First-principles data

PBEsol gives Ta3Si [P42/n] (+0.8% uniaxial strain along [001]) a volume per atom of 16.6 Å³ per atom.
MACE-MPA-0 (machine-learned potential) predicts that Ga₄Cr [Immm, #71] (remark: not the ground state) has a volume per atom of 18.1 Å³ per atom.
rigid-ion Morse (force field) gives SnSi₃O₈ [C2, #5] ((001) in-plane biaxial strain of -2%) a volume per atom of 14.2 Å³ per atom.
PET-MAD-S 1.6 (machine-learned potential) gives TiNbAlC [P-3m1] a volume per atom of 14.2 Å³ per atom.
PET-MAD-S 1.6 (machine-learned potential) predicts that strontium iodide (SrI₂) [Pnma, #62] (+1.5% strain applied along the [100] axis) has a volume per atom of 43.6 Å³ per atom. Measurements on unstrained SrI2 (Pnma) find a volume of 42.38 Å³/atom (diffraction).
SevenNet-l3i5 (machine-learned potential) predicts that YScTi2O7 [C2] (-2% uniaxial strain along [100]) has a volume per atom of 14.2 Å³ per atom.
PBEsol predicts that NbV₂RuO₈ [Cm, #8] (+1.5% strain applied along the [001] axis) has a volume per atom of 12.0 Å³ per atom.
PBE gives TiHfN [Cmmm, #65] (+1.2% strain applied along the [001] axis) a volume per atom of 14.1 Å³ per atom.
AM05 predicts that SnSi5Ge6 [C2] (+3% uniaxial strain along [010]) has a volume per atom of 22.9 Å³ per atom.
LDA gives Sn2C3Si3 [Pm] a volume per atom of 16.2 Å³ per atom.
PET-OMat-S (machine-learned potential) predicts that NbHf₅N₆ [C2/m, #12] has a volume per atom of 11.6 Å³ per atom.
PBE+D3(BJ) predicts that AlBaGe [P-6m2, #187] ((0001) in-plane biaxial strain of +2.25%) has a volume per atom of 28.5 Å³ per atom.
PBE predicts that NiAs-type manganese(II) selenide [P6₃/mmc, #194] ((0001) in-plane biaxial strain of +3%) has a volume per atom of 19.8 Å³ per atom. In experiments on unstrained MnSe (P63mc), the volume is 24.70 Å³/atom (diffraction).
PBE+D3(BJ) predicts that ZrTaSe4 [P-3m1] has a volume per atom of 22.5 Å³ per atom.
PET-OMat-S (machine-learned potential) gives CdMg₂Cu₃As₄ [P-42m, #111] a volume per atom of 20.7 Å³ per atom.
PET-OMAD-S+D3(BJ) (machine-learned potential) predicts that TiSiC2 [P3m1] (+1.2% biaxial strain in the (0001) plane) has a volume per atom of 11.6 Å³ per atom.
PBE gives Co₄RuSi₁₀ [Immm, #71] ((001) in-plane biaxial strain of +1.5%) a volume per atom of 13.4 Å³ per atom.
PBEsol predicts that MoW₃O₁₂ [I4mm, #107] (at p = 3 GPa) has a volume per atom of 13.7 Å³ per atom.
PET-MAD-S 1.6 (machine-learned potential) gives TaNbC [P3m1] a volume per atom of 14.0 Å³ per atom.
PET-MAD-S 1.6 (machine-learned potential) predicts that GeSi3O8 [C2/m] (-1% biaxial strain in the (100) plane) has a volume per atom of 8.1 Å³ per atom.
r2SCAN gives ZnCaO₂ [R-3m, #166] (R3m configuration, 50% heteroatomic pairs) a volume per atom of 11.5 Å³ per atom.
PBE predicts that tungsten(VI) oxide (WO₃) [P4/nmm, #129] ((110) in-plane biaxial strain of -3%) has a volume per atom of 13.6 Å³ per atom. In the lab, unstrained WO3 (P4/nmm) shows a volume of 13.83 Å³/atom (diffraction).
PET-OMAD-S+D3(BJ) (machine-learned potential) gives AlGa₂N₃ [P3m1, #156] a volume per atom of 10.9 Å³ per atom.
PBE gives Ga2TeSe [Fmmm] a volume per atom of 26.6 Å³ per atom.
PET-MAD-S 1.6 (machine-learned potential) predicts that AlGaInAs₃ [P3m1, #156] has a volume per atom of 24.7 Å³ per atom.
PBEsol gives hexagonal gadolinium(III) chloride (-1% strain applied along the [0001] axis) a volume per atom of 23.5 Å³ per atom. When unstrained GdCl3 (P63/m) is measured, the volume is 24.09 Å³/atom (diffraction).
MACE-MPA-0 (machine-learned potential) gives In₃GaO₆ [R3, #146] a volume per atom of 12.3 Å³ per atom.
SevenNet-l3i5 (machine-learned potential) gives FeMoB₂ [Pmc2₁, #26] ((100) in-plane biaxial strain of -1%) a volume per atom of 9.3 Å³ per atom.
MACE-MPA-0 (machine-learned potential) predicts that NbFeCaPbO₆ [F-43m, #216] has a volume per atom of 12.9 Å³ per atom.
MS2 gives sulphur (S) [C2/m, #12] a volume per atom of 19.2 Å³ per atom. As measured, S (Fddd) has a volume of 25.78 Å³/atom (diffraction).
PBE gives LiNbO3-type ZnSnO3 [R3c] a volume per atom of 11.9 Å³ per atom.
SCAN gives Al₃Ga₄PAs₆ [R3m, #160] (at p = 3 GPa) a volume per atom of 21.6 Å³ per atom.